Computed values

Within hybrid DFT (HSE06), orthorhombic ordered Sn₀.₅Ge₀.₅ (Pmma) (at 2 GPa) is found to have a DOS near E_F (about ±0.2 eV) of 0.028 states/eV per atom. Within r2SCAN+SOC, tetragonal Ti₃CuAl₂ (P4/mmm) is found to have a DOS near E_F (about ±0.2 eV) of 0.774 states/eV per atom. Within DFT (PBEsol), cubic Zr₈CN (Fm3̄m) is found to have a DOS near E_F (about ±0.2 eV) of 0.958 states/eV per atom, a Voigt–Reuss–Hill shear modulus of 71.35 GPa, a VRH-averaged elastic modulus E of 182.9 GPa, an elastic stiffness coefficient c11 of 223.8 GPa, an elastic stiffness coefficient c12 of 97.77 GPa and an elastic stiffness coefficient c44 of 77.50 GPa. Within DFT (PBEsol), alpha-Ta (-1.5% biaxial strain in the (111) plane) is found to have a DOS near E_F (about ±0.2 eV) of 1.334 states/eV per atom, a Fermi-surface average of v_F of 6.039 10⁵ m/s, a direction-averaged ω_p of 9.232 eV, an ω_p (basal plane) of 9.223 eV, a Drude plasma energy ħω_p along the c axis of 9.252 eV and a directionally averaged resistivity–mean free path product of 4.059 10⁻¹⁶ Ω m². Experimentally, unstrained Ta (Im-3m) has a plasma energy of 6.2 eV and a plasma energy of 7.2 eV (295 K, Drude fit). cubic Ba₂IrPtO₆ (Fm3̄m) was studied in DFT (PBEsol) (remark: not the ground state), where its DOS near E_F (about ±0.2 eV) equals 0.735 states/eV per atom, its spin polarization ratio near the Fermi energy equals -46.53 %, its Voigt–Reuss–Hill shear modulus equals 39.32 GPa, its VRH-averaged elastic modulus E equals 108.5 GPa, its elastic stiffness coefficient c11 equals 177.6 GPa and its elastic stiffness coefficient c12 equals 137.3 GPa. IrPt3 (Pmmm) was studied in r2SCAN+SOC, where its DOS near E_F (about ±0.2 eV) equals 1.436 states/eV per atom and its Fermi-surface average of v_F equals 2.892 10⁵ m/s. Within r2SCAN+SOC, tetragonal Zr₂Sn (I4/mcm) is found to have a DOS near E_F (about ±0.2 eV) of 0.411 states/eV per atom. trigonal Pt₃SeS₃Te₂ (P3m1) (+2.4% biaxial strain in the (0001) plane) was studied in MS-PBEl, where its DOS near E_F (about ±0.2 eV) equals 0.386 states/eV per atom. monoclinic PdPt₃S₄ (C2/m) was studied in SOGGA, where its DOS near E_F (about ±0.2 eV) equals 0.462 states/eV per atom. tetragonal IrRhSn₄ (P4/mmm) was studied in HSEsol+SOC, where its DOS near E_F (about ±0.2 eV) equals 0.313 states/eV per atom. cubic Ba₂ScHfO₆ (Fm3̄m) was studied in DFT (r2SCAN), where its DOS near E_F (about ±0.2 eV) equals 0.698 states/eV per atom, its Voigt–Reuss–Hill shear modulus equals 83.67 GPa, its VRH-averaged elastic modulus E equals 210.9 GPa, its elastic stiffness coefficient c11 equals 281.0 GPa, its elastic stiffness coefficient c12 equals 79.66 GPa and its elastic stiffness coefficient c44 equals 73.94 GPa. trigonal SrPbCu₂O₂Se₂ (P3m1) was studied in DFT (r2SCAN), where its DOS near E_F (about ±0.2 eV) equals 0.736 states/eV per atom. trigonal Zr₃V₂CN₄ (P3m1) was studied in optB86b-vdW, where its DOS near E_F (about ±0.2 eV) equals 0.672 states/eV per atom, its spin polarization ratio near the Fermi energy equals -7.11 % and its maximum spin magnetic moment on a single atom equals 0.229 μ_B. rhombohedral MgInCu₃Ag (R3m) was studied in WC, where its DOS near E_F (about ±0.2 eV) equals 0.424 states/eV per atom. Within DFT (PBEsol), Y3AgZn3Si2 (P-62m) is found to have a DOS near E_F (about ±0.2 eV) of 0.274 states/eV per atom, a Voigt–Reuss–Hill shear modulus of 59.94 GPa, a VRH-averaged elastic modulus E of 148.4 GPa, an elastic stiffness coefficient c11 of 152.9 GPa, an elastic stiffness coefficient c12 of 45.78 GPa and an elastic stiffness coefficient c13 of 73.50 GPa. trigonal Rh₃Zn₂Sb (P3̄m1) (+1% uniaxial strain along [11-20]) was studied in DFT (r2SCAN), where its DOS near E_F (about ±0.2 eV) equals 0.519 states/eV per atom, its strain energy equals 0.706 meV atom⁻¹ and its uniaxial normal stress (compression negative) equals 1.543 GPa. Within hybrid DFT (HSE06), hexagonal TiHfCAs (P6₃mc) is found to have a DOS near E_F (about ±0.2 eV) of 0.474 states/eV per atom. Within hybrid DFT (HSE06), orthorhombic IrRu (Pmmn) is found to have a DOS near E_F (about ±0.2 eV) of 0.669 states/eV per atom. Within DFT (PBEsol), white tin (Sn) (-0.5% uniaxial strain along [001]) is found to have a DOS near E_F (about ±0.2 eV) of 0.467 states/eV per atom, a Fermi-surface average of v_F of 12.87 10⁵ m/s, a strain energy of 0.140 meV atom⁻¹ and a uniaxial normal stress (compression negative) of -0.400 GPa. Within r2SCAN+rVV10, monoclinic NiCuAg₃ (Cm) is found to have a DOS near E_F (about ±0.2 eV) of 0.411 states/eV per atom. cubic ordered In₀.₇₅Ga₀.₂₅ (Pm3̄m) was studied in DFT (PBEsol) (remark: doubtful: the k-mesh, or the interpolation on it, may be too coarse), where its DOS near E_F (about ±0.2 eV) equals 0.539 states/eV per atom and its Fermi-surface average of v_F equals 11.17 10⁵ m/s. Within optB88-vdW, rhombohedral Al₅N₄ (R3̄m) is found to have a DOS near E_F (about ±0.2 eV) of 0.041 states/eV per atom. orthorhombic MgRhCuZn (Pmmm) was studied in DFT (r2SCAN), where its DOS near E_F (about ±0.2 eV) equals 0.263 states/eV per atom, its Fermi-surface average of v_F equals 7.007 10⁵ m/s, its direction-averaged ω_p equals 5.627 eV and its directionally averaged resistivity–mean free path product equals 12.73 10⁻¹⁶ Ω m². Within rSCAN, orthorhombic ordered Sn₀.₅Ge₀.₂Si₀.₃ (Imm2) is found to have a DOS near E_F (about ±0.2 eV) of 0.078 states/eV per atom.